Simulation summary

## 2H delafossite CuGaO2, (11-20) surface plane, thickness t = 7.6 Å
HSE06 hybrid DFT results
computed band gap: 2.02 eV
experimental value: bulk CuGaO2 (Pna21): band gap = 1.47 eV (powder, diffuse reflectance absorption edge)

## GeO8Si2Sn (space group P1)
r2SCAN meta-GGA results
computed band gap: 3.61 eV

## ordered Ge0.5Si3.5C (space group Cm)
DFT (PBE) results
computed band gap: 0.00 eV

## Mg, slab model of the (10-11) surface, around 11 angstroms thick, outermost magnesium swapped out for lithium
DFT (PBE) results
computed band gap: 0.00 eV